When MgAl2ZrO6 [Imm2] is calculated with SevenNet-0 (machine-learned potential), the formation energy is -2.98 eV/atom. When Ti6AlSiC4 [P-6m2] is calculated with PBEsol, the volume is 12.1 Å³/atom. We ran GFN1-xTB (tight binding) on ordered Sn0.125Ge0.625Si0.25 [R3m] (+1.5% biaxial (0001) strain at constant perpendicular cell length) and found that its density of states within about 0.2 eV of the Fermi level is 0.047 states/eV per atom, its energy relative to the unstrained cell is 5.005 meV/atom and its mean in-plane stress, positive in tension is 2.119 GPa. When Pb2HfZrO6 [R3m] is calculated with PBE, the lattice constant a is 5.906 Å, the lattice constant c is 14.73 Å, the density is 8.735 g/cm³, the mean distance to the nearest neighbour is 2.126 Å, the shortest distance from Zr to its first shell of neighbours is 2.049 Å and the longest distance from Zr to its first shell of neighbours is 2.199 Å. We ran HSE06@PBE on ordered Si0.25Ge0.75S2 [C2] and found that its calculated smallest direct gap is 3.055 eV. When Sc2AlInN4 [Pmm2] (-1.6% biaxial strain parallel to (001)) is calculated with PBEsol, the hole mass (harmonic mean over directions) is 0.583 m_e, the energy relative to the unstrained cell is 8.492 meV/atom and the mean in-plane stress, positive in tension is -7.715 GPa. When SrPtZn [Ima2] (+1.6% biaxial strain parallel to (001)) is calculated with PBE, the density of states within about 0.2 eV of the Fermi level is 0.417 states/eV per atom, the energy relative to the unstrained cell is 3.328 meV/atom and the mean in-plane stress, positive in tension is 1.644 GPa. We ran PBE on Al3PAs2 [P3m1] and found that its electron effective mass is 0.33 m_e. When Gd3Fe2AlGe2 [Cmcm] is calculated with PBE+U, the formation energy is -0.41 eV/atom. We ran LDA on Cd3Zn3S5Se [P3m1] ([11-20] axis strained by +3%, remaining dimensions unchanged) and found that its hole mass (harmonic mean over directions) is 0.295 m_e, its energy relative to the unstrained cell is 6.008 meV/atom and its uniaxial stress, positive in tension is 2.870 GPa. We ran r²SCAN on a sheet of NiSBr (lattice parameters set to CrSBr values) and found that its density of states within about 0.2 eV of the Fermi level is 0.574 states/eV per atom. We ran PET-OMat-S (machine-learned potential) on SnC [P63mc] (+1.5% shear strain between [1-100] and [11-20]) and found that its energy relative to the unstrained cell is 1.035 meV/atom and its shear stress is 1.335 GPa. When unstrained BN (phase not stated) is measured, the band gap is 6.0 eV. When wurtzite BN (+3% [11-20] uniaxial strain) is calculated with PBEsol, the calculated band gap is 4.96 eV. We ran PBE+D3(BJ) on ordered RuCl0.5Br2.5 [Amm2] and found that its volume is 25.4 Å³/atom. Experimentally, GeO2 (P42/mnm) has a volume of 9.26 Å³/atom (diffraction). We ran PET-MAD-S 1.6 (machine-learned potential) on beta-quartz GeO2 and found that its volume is 16.4 Å³/atom. We ran LDA on CO2 [Fm-3m] and found that its density of states within about 0.2 eV of the Fermi level is 0.581 states/eV per atom, its mean Fermi velocity is 4.274 10⁵ m/s and its energy relative to the P41212 structure is 3180 meV/atom. We ran rev-vdW-DF2 on BaZrO2 [R3m] (-1% [0001] uniaxial strain) (remark: doubtful) and found that its density of states within about 0.2 eV of the Fermi level is 0.321 states/eV per atom. Experiment gives Hf0.5Ti0.5O2 (orthorhombic, Pbcn) an optical gap of 3.42 eV (film, as deposited, indirect allowed transition, XPS Hf:Ti 0.48:0.52, optical absorption). We ran r2SCAN0 on ordered Hf0.5Ti0.5O2 [P4/nbm] (P4/nbm symmetry prior to optimization) and found that its calculated band gap is 5.84 eV. When PtNiSi2 [Pmn21] (+3% biaxial strain in the (010) plane) is calculated with PBEsol, the longest distance from Si to its first shell of neighbours is 2.792 Å and the strain normal to the (010) plane is -2.690 %. Measurements on CaTiO3 (Pnma) find a formation enthalpy of -397.4 kcal/mol. We ran PBE on cubic CaTiO3 [Pm-3m] and found that its formation energy is -3.10 eV/atom. We ran PET-MAD-S 1.6+D3(BJ) (machine-learned potential) on Mg2ZnO3 [C2/m] and found that its volume is 9.3 Å³/atom. When PdNi3Si4 [Pm] is calculated with vdW-DF (remark: doubtful: it includes the strain energy of another functional's geometry), the formation energy is -0.28 eV/atom. When Bi4Se3Te3 [Pm] (+1.5% biaxial strain in the (001) plane) is calculated with PBE+D3(BJ), the energy relative to the unstrained cell is 2.610 meV/atom and the mean in-plane stress, positive in tension is 0.894 GPa. Experiment gives AlSb (F-43m) a band gap of 1.58 eV (indirect). We ran HSEsol on B3 AlSb and found that its calculated band gap is 1.73 eV.